DFT results

Within PBEsol, tetragonal Al₂As₃Ga (I4̄m2, #119) (under uniaxial strain of +1% in the [001] direction) is found to have a directional harmonic mean hole mass ⟨1/m_h*⟩⁻¹ of 0.176 m_0, a total energy per atom referenced to zero strain of 0.508 meV per atom and a σ (uniaxial, tension positive) of 0.748 GPa.
moschelite (HgI) (I4/mmm) was studied in rev-vdW-DF2, where its m_e* equals 0.18 m_0.
Within RPBE, tetragonal Ga₂NP (P4/mmm, #123) is found to have a DOS within ~0.2 eV of E_F of 0.397 states/eV per atom and an average band velocity magnitude at E_F of 5.597 10⁵ m/s.
A sheet of CrOCl was studied in PBE, where its ionisation energy equals 5.81 eV.
Rh2O3 (R-3c) (-0.8% biaxial strain in the (0001) plane) was studied in SevenNet-0+D3(BJ) (machine-learned potential), where its total energy per atom referenced to zero strain equals 0.825 meV per atom and its average in-plane stress (σ_xx + σ_yy)/2 (tensile > 0) equals -1.550 GPa.
monoclinic CoFeNi₂ (Cm, #8) was studied in PBE, where its net magnetic moment μ equals 1.38 μB/atom.
rutile germanium oxide (P4₂/mnm, #136) (at 2.5 GPa) was studied in PBEsol, where its frequency of the lowest Γ-point optical mode (negative values denote imaginary frequencies) equals 146.9 cm-1, its direction-averaged optical dielectric constant equals 4.349 and its long-wavelength index of refraction (isotropic average) equals 2.086. In the lab, GeO2 (P42/mnm) at ambient pressure shows an electronic permittivity of 4.4 (along c). In the lab, GeO2 (tetragonal, rutile, P42/mnm) at ambient pressure shows a refractive index of 2.05.
Cs3As (Fm-3m) (at 2 GPa) was studied in PBE+D3(BJ), where its bulk modulus B_0 equals 22 GPa.
Within PBEsol, rhombohedral Li₂NbO₆Sb (R3̄, #148) is found to have a frequency of the lowest Γ-point optical mode (negative values denote imaginary frequencies) of 125.2 cm-1.
L12 Rh₃Ta was studied in vdW-DF-cx, where its volume per atom equals 14.4 Å³ per atom. Measurements on Rh3Ta (Pm-3m) find a volume of 14.38 Å³/atom (diffraction).
Within HSE06@PBE, a sheet of WMo3S8 (+1.5% uniaxial strain along a shortest lattice vector) is found to have an ionisation energy of 6.03 eV.
Ga2Ta3 (P4/mbm) was studied in r²SCAN, where its DOS within ~0.2 eV of E_F equals 0.285 states/eV per atom.
rhombohedral GaGeTa₃V₃ (R3, #146) (+1.5% isotropic strain within the (101̄0) plane) was studied in PET-MAD-S 1.6 (machine-learned potential), where its total energy per atom referenced to zero strain equals 5.300 meV per atom and its average in-plane stress (σ_xx + σ_yy)/2 (tensile > 0) equals 3.660 GPa.
monoclinic ordered AlTa₀.₅Nb₀.₅S₄ (C2, #5) (-1.5% isotropic strain within the (001) plane) was studied in PBEsol, where its volume per atom equals 24.1 Å³ per atom.
Within PET-MAD-S 1.6 (machine-learned potential), orthorhombic B₂FeNi (Pmc2₁, #26) (+2.25% biaxial (001) strain at constant perpendicular cell length) is found to have a total energy per atom referenced to zero strain of 15.49 meV per atom and an average in-plane stress (σ_xx + σ_yy)/2 (tensile > 0) of 13.51 GPa.
tetragonal ordered Cd₀.₅Hg₀.₅Se (P4̄m2, #115) was studied in LDA, where its E − E(Pmn21) equals 0.70 meV per atom.
BaSrZr2S6 (P-6m2) was studied in PET-OMAD-S (machine-learned potential), where its frequency of the lowest Γ-point optical mode (negative values denote imaginary frequencies) equals -98.82 cm-1.
monoclinic B₃Cd₄O₁₀Sb (Cm, #8) was studied in HSE06@PBE, where its computed minimum direct energy gap equals 4.047 eV.
Within r²SCAN, hexagonal Ir₂Si (P6₃/mmc, #194) (remark: without LO-TO splitting) is found to have a highest phonon wavenumber at q = 0 (without LO–TO splitting) of 360 cm-1.
Within PBE, LiWRu2 (Fm-3m) is found to have a unit-cell parameter a of 6.039 Å, a mass per unit volume of 11.85 g/cm³ and an average nearest-neighbour interatomic distance of 2.615 Å.
Na4LiF5 (R-3m) was studied in WC (remark: doubtful), where its directional harmonic mean hole mass ⟨1/m_h*⟩⁻¹ equals 8.368 m_0.
Within PBEsol, Ge3Si3N8 (C2) (-3% biaxial strain in the (100) plane) (remark: doubtful) is found to have a directional harmonic mean hole mass ⟨1/m_h*⟩⁻¹ of 1.311 m_0 and a total energy per atom referenced to zero strain of 16.97 meV per atom.
trigonal InN₃ScY (P3m1, #156) (under uniaxial strain of -1% in the [0001] direction) was studied in PET-OMAD-S (machine-learned potential), where its total energy per atom referenced to zero strain equals 1.183 meV per atom and its σ (uniaxial, tension positive) equals -2.909 GPa.
Within PBE, rhombohedral CuF₆Sn (R3̄, #148) is found to have a volume per atom of 14.5 Å³ per atom. As measured, CuF6Sn (R-3) has a volume of 13.12 Å³/atom (diffraction).